Calculated properties

crystal & space group & system & method & result & lab value \\
\hline
chalcopyrite cadmium germanium phosphide & - & - & a calculation of effective masses (r²SCAN on HSE06's structure, without spin-orbit coupling) & hole mass in the lightest direction 0.23 mₑ; hole mass in the heaviest direction 0.48 mₑ; holes' distance to the next band at their edge 0.22 eV; electrons' least distance to the next band, among the states near their edge 0.36 eV; holes' least distance to the next band, among the states near their edge 0.15 eV; mean mass of the heavier carrier in r2SCAN 0.35 mₑ & - \\
AgSnSr & P6_3/mmc, No. 194 & - & DFT (r2SCAN) & net moment 0.2 μB/atom & - \\
BCY & Cmcm, No. 63 & - & DFT (r2SCAN) & net moment 0.0 μB/atom & - \\
CaHO13P3Pb4 & P6_3, No. 173 & - & hybrid DFT (HSE06) & calculated least direct gap 5.38 eV; calculated band gap with spin-orbit coupling 4.88 eV & - \\
P2ReSi2 & Cc, No. 9 & - & the learned potential PET-MAD, at its own relaxed structure and not DFT's & volume in a learned potential, at its own relaxed structure 16.40 Å³ per atom; formation energy in a learned potential, at its own relaxed structures -0.226 eV per atom; energy above rivals in a learned potential, at its own relaxed structures 99 meV per atom & - \\
NbSbO4 & Pna21 & temperature: 300 & DFT (r2SCAN) & lattice thermal conductivity in its best direction at 300 K by the Boltzmann equation in r2SCAN 2.44 W/(m K); mean lattice thermal conductivity with one isotope of each element at 300 K by the Boltzmann equation in r2SCAN 1.94 W/(m K); share of the heat-carrying phonons' scattering that is by four-phonon collisions at 300 K by the Boltzmann equation in r2SCAN 18 %; free path beyond which half of the heat is carried at 300 K by the Boltzmann equation in r2SCAN 5.7 nm & - \\
AgI4LaO12 & Cc, No. 9 & - & r²SCAN, of the electrons alone, at long wavelengths & refractive index 1.997; birefringence 0.069 & - \\
BrCl2KSc & Cmcm, No. 63 & - & r²SCAN+rVV10 & volume 27 Å³/atom & - \\
Al2Au2Mg & P-3m1, No. 164 & - & DFT (r2SCAN) & energy of formation -0.5 eV/atom & - \\
K2SSc2Se3 & Pm, No. 6 & - & hybrid DFT (HSE06) & calculated band gap 2.3 eV & - \\
GaNbO4 & P2/c & - & r²SCAN+rVV10 & volume 11 Å³/atom & GaNbO4 (C2): volume = 12.59 Å³/atom (diffraction) \\
alpha-Ga4GeO8 & C2/m, No. 12 & - & DFT (r2SCAN) & energy of formation -2.0 eV/atom & - \\
Hg3TaOF5 & Cm & - & r²SCAN, from the optical spectrum & plasma energy of the free electrons 2.66 eV & - \\
CaMgN & R-3m & - & DFT-PBEsol & phonon-limited resistivity at 300 K 26 μΩ cm & - \\
SrPt3P & P4/nmm & - & DFT-PBEsol & phonon-limited resistivity at 300 K 75 μΩ cm & - \\
Ga3Mg2Pd & Cmcm, No. 63 & - & DFT (r2SCAN) & width of the hyperbolic range of photon energy 0.00 eV; chroma C* 2; lightness L* 88; redness a* -1; yellowness b* 1; least plasma energy over polarisations 4.47 eV & - \\